Q: What does CHGNet 0.3.0 (machine-learned potential) give for zinc-blende BeS (F-43m)?
A: The volume is 14.5 A^3/atom.

Task: estimate the r²SCAN+D3(BJ) result for Sn3ZnO4 (Amm2) ((001) plane strained biaxially by -1%).
Answer: volume 16.9 A^3/atom

Q: What does rVV10 give for TiNI (P4/nmm)?
A: The volume is 20.1 A^3/atom.
Experiment gives TiNI (Pmmn) a volume of 20.68 Å³/atom (diffraction).

Task: estimate the DFT-HSE06 result for CdZnGe2As4 (I-4).
Answer: volume 24.0 A^3/atom